Computed values

Al1 Cu1 Nb2 [Pmmm], +1% (001) biaxial strain by DFT (PBEsol) → density of electronic states g(E) within roughly 0.2 eV on either side of the Fermi level 0.690 states/eV per atom, strain-induced change in total energy 2.111 meV atom⁻¹, average in-plane stress (σ_xx + σ_yy)/2 (tensile > 0) 2.284 GPa
Co1 Si1 [Pmmn] by PET-OMat-S (machine-learned potential) → volume per atom 11.2 Å^3/atom
Hg4 Se1 Te3 [R-3m] by DFT (PBE) (remark: doubtful) → density of electronic states g(E) within roughly 0.2 eV on either side of the Fermi level 0.537 states/eV per atom
Mo1 Te4 W1 [P2_1/m], applied [010]–[001] shear of +1.5% by PBE+D3(BJ) → computed band gap E_g 0.00 eV
S1 Se2 Te1 Zn4 [I-4], ε_[100] = +2.25%, uniaxial by PET-OMAD-S (machine-learned potential) → strain-induced change in total energy 1.706 meV atom⁻¹, σ (uniaxial, tension positive) 1.103 GPa
B2 Mn1 Ni1 P2 [Pm] by DFT (PBEsol) → min. P–1NN distance 1.948 angstrom, longest center-to-vertex distance in the P coordination polyhedron 2.410 angstrom
MnPtNi [P3m1] by DFT (PBEsol) (remark: not the ground state) → orientationally averaged ρλ figure of merit 6.609 10⁻¹⁶ Ω m², ρ_0λ within the basal plane 5.797 10⁻¹⁶ Ω m², ρλ along the c-axis 9.183 10⁻¹⁶ Ω m²
Ba1 Cr1 Sb2 [I4/mmm] by DFT (PBE) → density of electronic states g(E) within roughly 0.2 eV on either side of the Fermi level 0.731 states/eV per atom, maximum site-projected spin moment 3.089 μB
MnCoSeTe, sheet by DFT (PBE) (remark: doubtful) → work function φ 4.06 eV
W3Mo5N8 [Pmm2], Pmm2 order with 56% unlike pairs by PET-OMat-S (machine-learned potential) → elastic Debye temperature θ_D 638.5 K
Os [P63/mmc], at 4 GPa by DFT (PBEsol) → volume per atom 13.7 Å^3/atom [measured: Os (P63/mmc) at ambient pressure: volume = 13.98 Å³/atom (diffraction)]
KBiZr2O6 [Pmm2], +3.6% uniaxial strain along [010], other dimensions held by PBE0@PBE → computed band gap E_g 5.26 eV